Computed values

[vdW-DF3-opt2] CdAl2S4 (space group R-3m), lattice fixed to that of MgAl2S4: calculated Eg^dir = 1.513 eV; vs measured: CdAl2S4 (I-4): optical gap 3.94 eV (assuming a direct transition, at 85 K, from optical transmittance and reflectance, on a single crystal)
[GGA-PBEsol] TaIrNi (space group P6_3/mmc): DOS near EF (about ±0.2 eV) = 0.267 states/eV per atom, G_Hill = 109.3 GPa, Young's modulus E in the Hill approximation = 291.6 GPa, c11 = 468.9 GPa, c12 = 278.5 GPa, c13 = 139.1 GPa
[PET-MAD-S 1.6 (machine-learned potential)] MgAuAs (space group P6_3mc): cell volume per atom = 19.4 Å3/atom
[GGA-PBEsol] NaIrTe2 (space group P6_3/mmc), (0001)-plane biaxial strain: +0.75% (remark: without LO-TO splitting): highest Γ-point phonon frequency = 182 cm-1
[r2SCAN0] PbTa2O6 (space group P4/mmm), +0.75% axial strain in the [001] direction: calculated Eg^dir = 4.852 eV
[SevenNet-l3i5 (machine-learned potential)] RbCrS2 (space group R3m), under biaxial strain of +2% in the (10-10) plane, other dimensions fixed: lowest zone-center optical phonon frequency (negative if imaginary) = 69.15 cm-1
[PET-MAD-S 1.6 (machine-learned potential)] Y2In2S (space group R-3m), (0001)-plane biaxial strain: +2% (remark: without LO-TO splitting): highest Γ-point phonon frequency = 302 cm-1
[r²SCAN] MnHfBr6 (space group R-3) (remark: doubtful: two programs disagree under PBEsol): maximum spin magnetic moment on a single atom = 4.605 μ_B
[LDA] CrB-type ScSi (space group Cmcm): DOS near EF (about ±0.2 eV) = 0.521 states/eV per atom, Fermi-surface average of vF = 4.179 10⁵ m/s
[LDA] Al2SeSCl2 (space group Pm): alloy formation enthalpy from the P3m1 parent compounds AlSCl and AlSeCl = 2.628 meV per atom
[r²SCAN] ordered InP0.2As0.4Sb0.4 (space group Imm2): lowest zone-center optical phonon frequency (negative if imaginary) = 40.13 cm-1
[GGA-PBEsol] Cs2PbCl4Br2 (space group I4/mmm): cell volume per atom = 33.0 Å3/atom